Crystal	Symmetry	System	Theory	Remark	Result	experiment
ordered PbSe0.5Te0.25S0.25	Cm	-	DFT (r2SCAN)	-	Γ-point frequency of the computational cell's topmost phonon branch 169.9 cm^-1; energy relative to the composition-weighted average of Pb2SeTe and Pb2SeS in their C2/m forms 6.477 meV atom⁻¹	-
zinc metavanadate	Amm2	under 2 GPa	DFT-PBEsol	without LO-TO splitting	ω_max(Γ) 1062 cm^-1	ZnV2O6 (C2/m) at ambient pressure: highest zone-centre phonon = 914 cm⁻¹ (powder, Raman)